Simulation summary

| Formula | Symmetry | Case | Functional | Remark | Result | measured |
|---|---|---|---|---|---|---|
| 2H delafossite AlCuO$_{2}$ | - | Li on the Cu site, 1 in 8 | GGA-PBEsol | - | calculated largest energy gap near the Fermi level 1.951 eV; calculated occupied-unoccupied gap 1.951 eV | - |
| baryte (BaO$_{4}$S) | - | Cs on the Ba site, 1 in 8 | HSE | - | calculated largest energy gap near the Fermi level 6.698 eV; calculated occupied-unoccupied gap 1.106 eV; total spin magnetic moment of the cell 1 μB; largest on-site spin moment 0.476 μB | - |
| monoclinic AgO$_{8}$W$_{2}$Y | C2/m, No. 12 | neutral vacant O site (site 4 of 5), 24-atom cell | r²SCAN | - | calculated largest energy gap near the Fermi level 1.504 eV; calculated occupied-unoccupied gap 0.817 eV | - |
| Tl2SeCl2Br4 | I4/m | neutral Se vacancy, 36-atom cell | LDA | doubtful: the cell's symmetry or starting geometry may have kept it from a lower structure | calculated largest energy gap near the Fermi level 0.730 eV; calculated occupied-unoccupied gap 0.714 eV | - |
| GeSb4S7 | P21/m | - | HSE | - | calculated largest energy gap near the Fermi level 1.606 eV; calculated occupied-unoccupied gap 1.606 eV | - |
| 1T-HfSe$_{2}$ | P$\bar{3}$m1, No. 164 | Sb on the Hf site, 1 in 9 | HSE06+D3(BJ) | - | calculated largest energy gap near the Fermi level 1.031 eV; calculated occupied-unoccupied gap 0.000 eV | undoped HfSe2 (1T octahedral layered, P-3m1): band gap = 1.13 eV |
| chalcopyrite CdP$_{2}$Si | - | Gd on the Cd site, 1 in 8 | HSE | - | calculated largest energy gap near the Fermi level 1.729 eV; calculated occupied-unoccupied gap 0.000 eV | undoped CdP2Si (chalcopyrite, I-42d): band gap = 2.2 eV (0 K) |
| ReSSe | I-4m2 | neutral S-on-Se antisite, 24-atom cell | r²SCAN | - | calculated largest energy gap near the Fermi level 0.600 eV; calculated occupied-unoccupied gap 0.600 eV | undoped ReSSe (alloy, P-1): optical gap = 1.39 eV (exciton peak in optical absorption) |